Computed values

Compound	Space group	Theory	Birefringence	Refractive index	experimental value
HoTa3O9	P21/m, No. 11	r²SCANh, of the electrons alone, at long wavelengths	0.093	2.149	-
GaSb3O6	Cmc21, No. 36	r²SCANh, of the electrons alone, at long wavelengths	0.248	2.079	-
AgInSnSe4	I-4, No. 82	r²SCAN, of the electrons alone, at long wavelengths	0.017	2.805	-
Ba2MnO3	C2/c, No. 15	HSE06, on the structure from r²SCAN+U, of the electrons alone, at long wavelengths	0.019	2.003	-
YTiSbO6	P312, No. 149	r²SCANh, of the electrons alone, at long wavelengths	0.194	2.017	-
SrNd3Ni2O8	Amm2, No. 38	PBEsol+U, on the structure from r²SCAN+U, of the electrons alone, at long wavelengths	1.179	3.100	-
Ti3SnO8	Cmmm, No. 65	r²SCANh, of the electrons alone, at long wavelengths	0.210	2.368	-
Ba3ZnNb2O9	P-3m1, No. 164	r²SCANh, of the electrons alone, at long wavelengths	0.023	2.121	-
Ba2H2O	Ibam	HSEsol, of the electrons alone, at long wavelengths	0.102	1.806	-
SrFeTeO6	C2, No. 5	PBEsol+U, on the structure from r²SCAN, of the electrons alone, at long wavelengths	0.668	2.273	-
Cu3ScS3	R-3, No. 148	r²SCAN, of the electrons alone, at long wavelengths	0.267	3.240	-
Mg2CdO3	P-3m1, No. 164	r²SCAN0, of the electrons alone, at long wavelengths	0.011	1.852	-
Zn3Ta2O8	C2/c, No. 15	r²SCAN, of the electrons alone, at long wavelengths	0.071	2.039	-
Mg4Nb2O9	P21/c, No. 14	HSE06, of the electrons alone, at long wavelengths	0.058	1.991	-
wurtz-stannite Cu2CdSiS4	-	HSE06, of the electrons alone, at long wavelengths	0.045	2.417	-
Y3Ga5O12	Ia-3d, No. 230	HSE06, of the electrons alone, at long wavelengths	0.000	1.911	refractive index = 1.93 (single crystal, at 633 nm)
Mg2GaSbO6	R3, No. 146	r²SCAN, of the electrons alone, at long wavelengths	0.078	1.858	-
Ca2HoTaO6	P21/c, No. 14	r²SCANh, of the electrons alone, at long wavelengths	0.022	1.975	-
YWO4	Cmmm, No. 65	HSE06, on the structure from r²SCAN+U, of the electrons alone, at long wavelengths	0.283	2.114	-
Ba2LuSbO6	Fm-3m, No. 225	r²SCAN0, of the electrons alone, at long wavelengths	0.000	1.916	-
K2ZnSi2O6	C2221	r²SCAN, of the electrons alone, at long wavelengths	0.017	1.598	-
LaZrSbO6	P312, No. 149	PBE0, of the electrons alone, at long wavelengths	0.123	1.910	-
La2Bi4O9	C2	r²SCANh, of the electrons alone, at long wavelengths	0.080	2.277	-
CuGaTeS	Cc	r²SCANh, of the electrons alone, at long wavelengths	0.029	2.904	-
Gd2ZnTiO6	P21/c	HSE06, on the structure from r²SCAN+U, of the electrons alone, at long wavelengths	0.043	2.148	-
MgCrP2O7	C2	HSE06, on the structure from r²SCAN+U, of the electrons alone, at long wavelengths	0.015	1.677	-
DyTaO4	P2/c	r²SCAN0, of the electrons alone, at long wavelengths	0.082	1.988	-
kyawthuite (BiSbO4)	C2/c	r²SCANh, of the electrons alone, at long wavelengths	0.104	2.162	-
Bi2Ga4O9	Pbam	r²SCAN, of the electrons alone, at long wavelengths	0.059	2.075	refractive index = 2.089 (at 580 nm, least principal value, prism method)
ZnTa2O6	Pbcn	r²SCANh, of the electrons alone, at long wavelengths	0.058	2.181	-
Ti3W2O12	Pbcn, No. 60	r²SCANh, of the electrons alone, at long wavelengths	0.058	2.063	-
defect zinc-blende Si3P4	-	r²SCANh, of the electrons alone, at long wavelengths	0.000	3.250	-